DFT results

Boltzmann equation in r²SCAN+rVV10, with Mg's mass set to 112.4 gives ordered MgTe0.5Se0.5 in R3m, #160 (temperature: 300, mass of: Mg, mass: 112.4) an average lattice thermal conductivity at 300 K (BTE, r2SCAN) with the atomic mass of one element changed of 7.27 W/(m·K), a largest eigenvalue of κ_lat (r2SCAN, phonon BTE, T = 300 K, one element's mass altered) of 7.54 W/(m·K), a r2SCAN BTE phonon thermal conductivity κph in the direction of poorest heat conduction at 300 K, with one element assigned a different mass of 6.73 W/(m·K), a lattice thermal conductivity anisotropy κ_max/κ_min at 300 K with one element's mass changed (BTE, r2SCAN) of 1.12, an orientationally averaged lattice thermal conductivity κl at 300 K with monoisotopic elements and mass substitution on one species (Peierls–Boltzmann equation, r2SCAN) of 7.59 W/(m·K) and a mean phonon Γ/ω at 300 K (r2SCAN BTE, atomic mass of one species altered) of 1.27 %.

When Mn2FeGa (tetragonal Heusler (D0_22-type), I4/mmm) is measured, the saturation moment per atom is 0.1775 μB (5 K, magnetometry). DFT-r2SCAN predicts that Mn2FeGa in Imm2 has a net magnetization of 0.00 μB per atom.

DFT-r2SCAN predicts that Ga2GeSe in I-42d, #122 has a theoretical minimum vertical gap between the valence and conduction bands of 0.84 eV.

DFT-HSE06 predicts that Tl2HfTe3 in P21/m, #11 has a theoretical bandgap of 0.32 eV.

Experiment gives Ag2HgGeS4 (orthorhombic) a density of 5.629 g/cm³ (calculated from X-ray cell). r²SCAN+rVV10 gives Ag2HgGeS4 in Pc, #7 a density of 5.63 g/cc, an energy relative to competing phases of -6 meV atom⁻¹ and an energy of cohesion of 3.22 eV per atom.

perturbation theory (r²SCAN) gives Mg2CdSe3 in Cc, #9 an optical dielectric constant (AMSET input) of 4.8.

DFT-r2SCAN gives La3Cu2Ge4 in P-62m, #189 a formation energy from the elements of -0.80 eV per atom.

DFT-r2SCAN predicts that the (101) face of Ce3Ta2N6 in I4/mmm, #139 has a vacuum work function of 2.50 eV.

DFT-r2SCAN predicts that Sr3Y4O9 in R32 has a density of 4.91 g/cc, an energy relative to competing phases of 80 meV atom⁻¹ and an energy of cohesion of 6.43 eV per atom.

DFT-r2SCAN gives Zr3BN in Cmcm, #63 a density of 6.59 g/cc, an energy relative to competing phases of 74 meV atom⁻¹, an energy of cohesion of 6.67 eV per atom and a D(EF) of 0.53 per eV per atom.

G0W0 from r²SCAN predicts that columbite CdTa2O6 has a theoretical Eg,dir − Eg (G0W0, no excitonic effects) of 0.00 eV.

r²SCAN+rVV10 predicts that BaCaSn in Pnma, #62 has a G of 20 GPa and a Young modulus of 50 GPa.

DFT-HSE06 predicts that Ba2MgMoO6 in Fm-3m, #225 (wavelength: 193) has a 193 nm refractive index calculated with the HSE06 hybrid functional of 1.29 and a HSE06 birefringence at 193 nm of 0.000.

DFT-r2SCAN predicts that Mg2PtSi2 in C2/m, #12 has a mean atomic volume of 17.0 Å3/atom.

In experiments on CdGa2Se4 (I-4), the band gap is 2.43 eV (single crystal, photoelectric measurements). HISS predicts that defect chalcopyrite CdGa2Se4 in I-4 has a theoretical Eg (HISS) of 2.78 eV and a theoretical HISS minimum direct gap minus fundamental gap of 0.00 eV.

phonons at Γ and the response to a field (r²SCAN) gives CaMg5O6 in C2/m, #12 (temperature: 900, bands: hse06, carriers: electrons, doping: 19) an AMSET input static dielectric constant ε0 of 12.4 and an effective polar optical phonon energy of 80 meV.

DFT-r2SCAN gives Ti5CN4 in C2/m, #12 a formation energy from the elements of -1.77 eV per atom.

DFT-HSE06 predicts that Nd6C3F2 in C2/m, #12 (remark: 4f moments left out) has a net magnetization of 0.00 μB per atom.

In experiments on Ca3Nb2O8 (phase not stated), the density is 4.23 g/cm³. DFT-r2SCAN predicts that Ca3Nb2O8 in R-3m, #166 has a density of 3.85 g/cc, an energy relative to competing phases of 119 meV atom⁻¹ and an energy of cohesion of 6.32 eV per atom.

DFT-r2SCAN predicts that the (1-11) face of CdSnGeSbP in P1, #1 has a surface energy γ of 0.47 J/m^2.

DFT-r2SCAN gives CoSn2 in I4/mcm, #140 a formation energy from the elements of 0.11 eV per atom.

DFT-r2SCAN gives VIrBe4 in P63mc, #186 a density of 8.06 g/cc, an energy relative to competing phases of -34 meV atom⁻¹, an energy of cohesion of 5.01 eV per atom and a D(EF) of 0.34 per eV per atom.

time-dependent r²SCAN predicts that ordered CuBSe0.5S1.5 in C2, #5 has a main peak position of the TDDFT energy-loss function of 21.9 eV.

r²SCAN+U predicts that karrooite (MgTi2O5) has a lattice thermal conductivity along the a axis at 300 K from the Boltzmann transport equation with r2SCAN+U of 11.70 W/(m·K), a b-axis κL at 300 K from the phonon BTE with r2SCAN+U of 10.22 W/(m·K), a lattice thermal conductivity along the c axis at 300 K (BTE, r2SCAN+U) of 10.77 W/(m·K), a lattice thermal conductivity along the most conductive direction at 300 K (BTE, r2SCAN+U) of 11.70 W/(m·K), a Λ50 (r2SCAN+U phonon BTE, 300 K) of 69.7 nm and an average κL at 300 K without isotope scattering (r2SCAN+U, phonon BTE) of 10.95 W/(m·K).